DFT results

At the DFT (r2SCAN) level, F$_6$HfLiTl (space group P$\bar{3}$1c) shows a mean Bader charge (Li) of 0.92 e, a mean Bader charge (Tl) of 0.93 e, a mean Bader charge (Hf) of 2.89 e and a mean Bader charge (F) of -0.79 e.
According to r²SCAN+U, Br$_2$Cu$_2$O$_5$Te$_2$ (space group P$\bar{4}$) has a volume of 18.1 Å³ per atom. Measurements on it find a volume of 17.80 Å³/atom (diffraction).
At the DFT (r2SCAN) level, Cu$_5$NbPd$_6$ (space group Cmmm) shows a mean interband ε2 from 800 to 2500 nm of 42.
According to DFT (r2SCAN), Nb$_2$Ti$_2$Zr (space group P2/c) has a volume of 18.7 Å³ per atom.
At the DFT (r2SCAN) level, Co$_2$Mg$_2$Y$_7$ (space group Imm2) (remark: metallic, and in good metals electrons carry most of the heat) shows a bulk over shear modulus of 2.33, a longitudinal sound speed of 3.98 km/s, a transverse sound speed of 2.08 km/s, a mean sound speed of 2.32 km/s, a Debye temperature of 229 K and a minimum lattice thermal conductivity of 0.50 W/(m K).
According to DFT (r2SCAN), CaGa$_2$La$_2$ (space group P4/mbm) has a resistivity times mean free path along worst axis of 39.2 ×10⁻¹⁶ Ω m² and a spin polarisation of current of 7 %.
At the DFT (r2SCAN) level, Ge$_5$Nb$_4$Ti$_2$ (space group Ibam) shows a states at the Fermi level of 0.45 per eV per atom.
At the r²SCAN+U level, F$_{11}$LiOV$_4$ (space group P1) shows an electron mass (along [110]) of 4.2 m_e, an electron mass (at 5° from the normal to the ab plane) of 11 m_e and an electron mass (at 6° from [1−10]) of 36 m_e.
According to DFT (r2SCAN), Al$_2$CoSi$_2$ (space group C2/m) has a unscreened plasma energy of free electrons of 4.17 eV, a least unscreened plasma energy over polarisations of 3.29 eV, a lowest plasmon of 19.29 eV, a sunlight absorbed by an opaque piece of 45 %, a daylight through a 10 nm film of 18 % and a width of hyperbolic range of 0.00 eV.
According to DFT (r2SCAN), F$_6$PdRh (space group P2$_1$/c) has a hole mass (normal to the ab plane) of 3.6 m_e, a hole mass (along b) of 7.1 m_e and a hole mass (along a) of 9.1 m_e.
At the r²SCAN shifted to the HSE06 gap level, sibirskite (BCaHO$_3$) shows an onset of direct absorption at 1 per μm of 7.40 eV, a calculated onset above band gap of 0.56 eV, an onset of direct absorption at 10 per μm of 8.33 eV, a direct absorption at 589 nm of 0.00 per μm and an efficiency of an ideal solar cell 0.5 μm thick by direct absorption of 0.0 %.
At the r²SCAN+rVV10 level, LaYSb (space group I4/mmm) shows an electrons per atom (filled shells, La 5d) of 2.2, a band centre from the Fermi level (filled shells, La 5d) of -1.91 eV, an electrons per atom (filled shells, La 4f) of 0.1, a band centre from the Fermi level (filled shells, La 4f) of -1.66 eV, an electrons per atom (filled shells, Y 4d) of 2.1 and a band centre from the Fermi level (filled shells, Y 4d) of -1.62 eV.